First-principles data

Crystal	Space group	Case	Method	Bulk modulus [GPa]	lab value
rutile GeO2	-	-	DFT (PBEsol)	229	bulk modulus = 265 GPa (rutile, single crystal, isothermal, K' assumed 4, diamond anvil cell XRD)
hexagonal ZnTe	P63mc, No. 186	under an applied pressure of 4.5 GPa	DFT (PBEsol)	70	ZnTe (F-43m) at ambient pressure: bulk modulus = 51 GPa
hexagonal HfB2	-	-	DFT (PBEsol)	262	bulk modulus = 282 GPa (powder, radial X-ray diffraction under pressure)
TaVN2	P-6m2	-	DFT (PBEsol)	351	-